Simulation summary

| Crystal | Space group | System | Method | Remark | Average volume per atom [Å3/atom] | expt. |
|---|---|---|---|---|---|---|
| Ti-Rh-Al compound TiRh2Al | P4/mmm, tetragonal | - | GGA-PBE | - | 14.3 | - |
| Zr6CN3 | R3, rhombohedral | +2.25% [0001] uniaxial strain | GGA-PBE | - | 14.9 | - |
| sodium lithium sulfide NaLiS2 | P3m1, trigonal | - | GGA-PBEsol | - | 19.0 | - |
| manganese monoselenide | P63/mmc, hexagonal | under biaxial strain of +1.2% in the (11-20) plane | GGA-PBEsol | not the ground state | 17.7 | unstrained MnSe (P63mc): volume = 24.70 Å³/atom (diffraction) |